## La2LuScO6 (lanthanum lutetium scandium oxide) [C2/m]
r²SCAN results
volume: 14.0 Å³ per atom

## Ba11 F4 Se6 Te3 [R-3m]
r²SCAN+rVV10 results
volume: 33.5 Å³ per atom

## Na4BaO3 (sodium barium oxide) [R3]
r²SCAN results
volume: 15.5 Å³ per atom

## intermetallic GdPt3 [P6_3/mmc]
r²SCAN results
volume: 17.6 Å³ per atom
measured: GdPt3 (Pm-3m): volume 17.12 Å³/atom (diffraction)

## Mo5As4 [I4/m]
r²SCAN results
volume: 16.9 Å³ per atom

## HfZrO2 (hafnium zirconium oxide) [P31m]
r²SCAN results
volume: 12.7 Å³ per atom

## PaC (protactinium carbide) [Fm-3m]
GGA-PBE results
volume: 16.4 Å³ per atom

## BaPtP (barium platinum phosphide) [P2_13]
r²SCAN+rVV10 results
volume: 23.3 Å³ per atom

## intermetallic Ba2Ru [Fm-3m]
r²SCAN+rVV10 results
volume: 33.3 Å³ per atom

## Mg2GeSe4 [Pnma]
r²SCAN+rVV10 results
volume: 23.7 Å³ per atom

## Ba3PbAlF5 (barium lead aluminum fluoride) [R-3m]
r²SCAN results
volume: 22.5 Å³ per atom

## Lu2ScGa5O12 [I41/acd]
r²SCAN results
volume: 11.1 Å³ per atom

## Cs2PbBr6 (cesium lead bromide) [P2_1/c]
r²SCAN+rVV10 results
volume: 38.9 Å³ per atom

## Au2Sb (gold antimonide) [P-3m1]
r²SCAN results
volume: 22.0 Å³ per atom

## SrBeF4 (strontium beryllium fluoride) [I4_1/amd]
r²SCAN results
volume: 13.7 Å³ per atom

## Sr2NiCoO6 [P-3m1]
r²SCAN+U results
volume: 11.9 Å³ per atom

## LiTiO2 (lithium titanium oxide) [I4_1/amd]
GGA-PBE results
volume: 8.8 Å³ per atom

## SmIr2Si2 (samarium iridium silicide) [I4/mmm]
r²SCAN results
volume: 16.8 Å³ per atom

## UIr2Si2 [I4/mmm]
r²SCAN results
volume: 16.5 Å³ per atom
measured: UIr2Si2 (P4/nmm): volume 16.25 Å³/atom (diffraction)

## intermetallic Rb2Rh3Pb5 [R-3m]
GGA-PBE results
volume: 30.6 Å³ per atom

## As1 Na3 O1 S3 [R3m]
r²SCAN results
volume: 20.1 Å³ per atom

## TlInF6 (thallium indium fluoride) [R-3]
optB86b-vdW results
volume: 14.9 Å³ per atom

## rock-salt TiC
r²SCAN results
volume: 10.1 Å³ per atom
measured: volume 10.13 Å³/atom (diffraction)

## ZnAl2Te4 [Pc]
r²SCAN results
volume: 31.2 Å³ per atom

## Ca1 O9 P2 S1 [P2_1]
r²SCAN results
volume: 13.2 Å³ per atom

## ThIr2Si2 (thorium iridium silicide) [I4/mmm]
r²SCAN results
volume: 17.1 Å³ per atom

## VW [P4/nmm]
GGA-PBE results
volume: 14.8 Å³ per atom

## MgCuGe (magnesium copper germanide) [P4/nmm]
GGA-PBE results
volume: 16.9 Å³ per atom

## AcBeGe [P63/mmc]
r²SCAN+rVV10 results
volume: 22.7 Å³ per atom

## Ca1 H1 Ra1 Sb1 [P4/nmm]
r²SCAN results
volume: 29.1 Å³ per atom

## half-Heusler YAuPb
r²SCAN+rVV10 results
volume: 25.8 Å³ per atom
measured: volume 25.39 Å³/atom (diffraction)

## C1 Cl2 Mo2 [R-3m]
optB86b-vdW results
volume: 16.4 Å³ per atom